NbVS4, sheet, +1% uniaxial strain along the shortest lattice vector by DFT (PBE) → DOS within ~0.2 eV of EF 0.420 states/eV per atom, spin polarization near EF -31.07 %, largest local magnetic moment (spin contribution) 1.025 Bohr magnetons, energy relative to the unstrained structure 0.715 meV atom⁻¹, in-plane uniaxial stress (+ tensile, − compressive) 0.841 N/m
Cu2AgCo (space group Pmm2) by DFT (LDA) → DOS within ~0.2 eV of EF 0.896 states/eV per atom, average vF 2.899 10⁵ m/s, spin polarization near EF -60.19 %, largest local magnetic moment (spin contribution) 1.433 Bohr magnetons
Cu2CdSnO4 (space group P-3m1), +1.5% biaxial strain in the (0001) plane by DFT (LDA) (remark: doubtful: the average over energy may be far from the value at the Fermi level itself, and can even change the other way) → DOS within ~0.2 eV of EF 0.486 states/eV per atom
NdTiO2S (space group P4/mmm) by DFT (PBE) → DOS within ~0.2 eV of EF 0.925 states/eV per atom, spin polarization near EF 72.99 %, largest local magnetic moment (spin contribution) 3.234 Bohr magnetons
body-centered cubic Ir by AM05 → DOS within ~0.2 eV of EF 1.795 states/eV per atom, average vF 3.788 10⁵ m/s, spin polarization near EF -13.88 %, largest local magnetic moment (spin contribution) 0.522 Bohr magnetons
WN (space group P-6m2), on the lattice of WC by RPBE → DOS within ~0.2 eV of EF 0.526 states/eV per atom, average vF 6.757 10⁵ m/s
VTiCr4C4 (space group C2/m) by DFT (LDA) → DOS within ~0.2 eV of EF 0.912 states/eV per atom
RuHfPb2O6 (space group P4mm), at 10 gigapascals by RPBE → DOS within ~0.2 eV of EF 0.346 states/eV per atom, spin polarization near EF -16.51 %, largest local magnetic moment (spin contribution) 1.004 Bohr magnetons
Sn6Ni2Co (space group I4/mmm), ε_biax = -0.8% in the (001) plane by DFT (PBEsol) → DOS within ~0.2 eV of EF 0.393 states/eV per atom, energy relative to the unstrained structure 1.583 meV atom⁻¹, average of the two in-plane principal stresses (tension taken as positive) -1.454 GPa
tetragonal CsO2, ε_biax = -3.6% in the (001) plane by DFT (r2SCAN) → DOS within ~0.2 eV of EF 2.173 states/eV per atom, average vF 0.945 10⁵ m/s, energy relative to the unstrained structure 14.33 meV atom⁻¹, average of the two in-plane principal stresses (tension taken as positive) -2.760 GPa
NbS2 (space group P-3m1), +3% biaxial (0001) strain at constant perpendicular cell length by PBE+D3(BJ) → DOS within ~0.2 eV of EF 0.661 states/eV per atom, average vF 4.168 10⁵ m/s, energy relative to the unstrained structure 18.94 meV atom⁻¹, average of the two in-plane principal stresses (tension taken as positive) 5.378 GPa
ZrCuH6 (space group R-3m) by WC → DOS within ~0.2 eV of EF 0.159 states/eV per atom
Si2CGe (space group P3m1), -2.4% uniaxial strain along [0001] by LAK → DOS within ~0.2 eV of EF 0.109 states/eV per atom, energy relative to the unstrained structure 9.293 meV atom⁻¹, uniaxial stress (+ tensile, − compressive) -8.005 GPa
B2 AgLi by vdW-DF-C09 → DOS within ~0.2 eV of EF 0.287 states/eV per atom
MnO2 (space group Pnnm), +3% uniaxial deformation along [001] by DFT (PBEsol) → DOS within ~0.2 eV of EF 0.198 states/eV per atom, largest local magnetic moment (spin contribution) 2.483 Bohr magnetons, energy relative to the unstrained structure 8.534 meV atom⁻¹, uniaxial stress (+ tensile, − compressive) 10.60 GPa; vs lab value: unstrained MnO2 (rutile, P42/mnm): ordered moment = 2.34 μB (for Mn, neutron scattering)
In2Mg4SbAs (space group P4/mmm) by DFT (PBE) (remark: doubtful) → DOS within ~0.2 eV of EF 0.445 states/eV per atom
RuMo (space group P-6m2), ε_biax = -1.2% in the (0001) plane by DFT (PBEsol) → DOS within ~0.2 eV of EF 0.835 states/eV per atom, average vF 5.446 10⁵ m/s, energy relative to the unstrained structure 8.538 meV atom⁻¹, average of the two in-plane principal stresses (tension taken as positive) -8.149 GPa
MoWO6 (space group P4/mmm), at 5 gigapascals by DFT (PBEsol) (remark: doubtful) → DOS within ~0.2 eV of EF 0.087 states/eV per atom
HNiS2 (space group Cmcm), constrained to the HFeS2 lattice by DFT (r2SCAN) → DOS within ~0.2 eV of EF 0.371 states/eV per atom
MoSi2-type Au2Al by DFT (PBEsol) → DOS within ~0.2 eV of EF 0.235 states/eV per atom, average vF 11.61 10⁵ m/s
rocksalt LaS (space group Fm-3m) by DFT (PBE) → DOS within ~0.2 eV of EF 0.578 states/eV per atom, average vF 6.905 10⁵ m/s, shear modulus (VRH average) 40.13 GPa, Young's modulus E in the Hill approximation 103.3 GPa, elastic stiffness coefficient c11 193.0 GPa, elastic stiffness coefficient c12 24.95 GPa
CuZnS2 (space group P4/nmm), at 2 gigapascals by rev-vdW-DF2 → DOS within ~0.2 eV of EF 0.393 states/eV per atom
Sn2Si3 (space group Imm2), constrained to the Ge2Si3 lattice by DFT (PBEsol) → DOS within ~0.2 eV of EF 0.106 states/eV per atom
InAg (space group P4/mmm), ε_biax = +1.2% in the (001) plane by DFT (PBE) → DOS within ~0.2 eV of EF 0.364 states/eV per atom, average vF 11.76 10⁵ m/s, energy relative to the unstrained structure 1.662 meV atom⁻¹, average of the two in-plane principal stresses (tension taken as positive) 0.754 GPa